With r²SCAN+D3(BJ), we obtain for an InAl2P2As(010) slab (#44) (film 12.0 angstroms in thickness) a calculated smallest direct gap of 1.837 eV.
With HSE06@PBE, we obtain for the (11-20) face of KYS2 (potassium yttrium sulfide) (#166) (film 6.1 angstroms in thickness) a calculated smallest direct gap of 3.045 eV.
Measurements on InAs0.50Sb0.50 (alloy, zinc blende, F-43m) find a band gap of 0.11 eV (film, 5 K, magneto-infrared transmission). With HSE06, we obtain for a CuPt-ordered In2AsSb(11-20) slab (film 9.1 angstroms in thickness) a calculated smallest direct gap of 1.216 eV.
Calculations on a chalcopyrite CuTlSe2(110) slab (film 8.3 angstroms in thickness) with PBEsol yield a calculated smallest direct gap of 0.196 eV.